According to r²SCAN+D3(BJ), C10H4Cl4N2O2 in C2/c, monoclinic (P = 3 GPa) has a lattice constant a of 17.15 Å, a lattice constant b of 3.845 Å, a lattice constant c of 17.03 Å, a density of 2.142 g/cm³, a mean distance to the nearest neighbour of 1.345 Å and a shortest distance from C to its first shell of neighbours of 1.081 Å.
At the PBE0 level, As2S3 in Pnma (on the lattice of Sb2S3) shows a theoretical smallest direct gap of 2.080 eV. Experimentally, unstrained As2S3 (phase not stated) has a smallest direct gap of 2.8 eV (single crystal, absorption).
At the rev-vdW-DF2 level, TaSn3S2Se6 in P2/m shows a formation energy of -0.47 eV/atom.
According to DFT (r2SCAN), Li2Al in Cmcm, orthorhombic has a volume of 16.8 Å³/atom.
At the DFT (r2SCAN) level, trirutile Ta2VO6 ((100) in-plane biaxial strain of -1%) (remark: not the ground state) shows a lattice constant c of 9.034 Å, a density of 8.172 g/cm³, a mean distance to the nearest neighbour of 1.995 Å, a shortest distance from O to its first shell of neighbours of 1.976 Å, a longest distance from O to its first shell of neighbours of 2.102 Å and a strain normal to the (100) plane of 1.233 %. In the lab, unstrained Ta2VO6 (trirutile, P42/mnm) shows a = 4.758, c = 9.159 Å.
According to hybrid DFT (HSE06), Co2PtMn in Pmmm, orthorhombic (remark: not the ground state) has a theoretical band gap of 0.00 eV.
At the HSE06+D3 level, methane in I-43m, cubic (P = 0.5 GPa) (remark: doubtful: two programs disagree under rVV10) shows a volume of 8.5 Å³/atom.
According to DFT (PBEsol), Fe13CoIr2 in P4/mmm has a magnetic moment of 2.19 μB/atom.
At the hybrid DFT (HSE06) level, Pb4Sn3S7 in Imm2, orthorhombic (uniaxial strain ε = -4.5% along [100]) shows a theoretical band gap of 0.00 eV.
At the DFT (r2SCAN) level, SrCa4Mg in P4/mmm shows a density of states within about 0.2 eV of the Fermi level of 1.054 states/eV per atom, a shear modulus (Hill average) of 7.22 GPa, a Young's modulus (Hill average) of 19.15 GPa, an elastic constant C11 of 27.73 GPa, an elastic constant C12 of 10.72 GPa and an elastic constant C13 of 17.62 GPa.
At the DFT (PBEsol) level, La4CoAg2 in C2/m, monoclinic (P = 6 GPa) shows a density of states within about 0.2 eV of the Fermi level of 0.933 states/eV per atom.
At the DSH level, C4H8N2O3 in P21, monoclinic (P = 3 GPa) shows a theoretical band gap of 8.37 eV. As measured, C4H8N2O3 (P21) at ambient pressure has an optical gap of 4.95 eV (powder, 300 K, optical absorption onset).
According to DFT (r2SCAN), Ti8GaN4 in I4/m, tetragonal has a volume of 12.5 Å³/atom.
According to EAM (force field), Fe2Pd5 in C2/c, monoclinic (uniaxial strain ε = -1.6% along [010]) has a volume of 13.9 Å³/atom.
According to PET-OMat-S+D3(BJ) (machine-learned potential), BiSbSe2Te in R-3m has a shear modulus (Hill average) of 19.50 GPa, a Young's modulus (Hill average) of 49.87 GPa, an elastic constant C11 of 69.54 GPa, an elastic constant C12 of 23.25 GPa, an elastic constant C13 of 27.76 GPa and an elastic constant C33 of 46.48 GPa.
At the r²SCAN+D4 level, C8H18As2O4 in C2/m, monoclinic (P = 2 GPa) shows an electron effective mass of 3.01 m_e.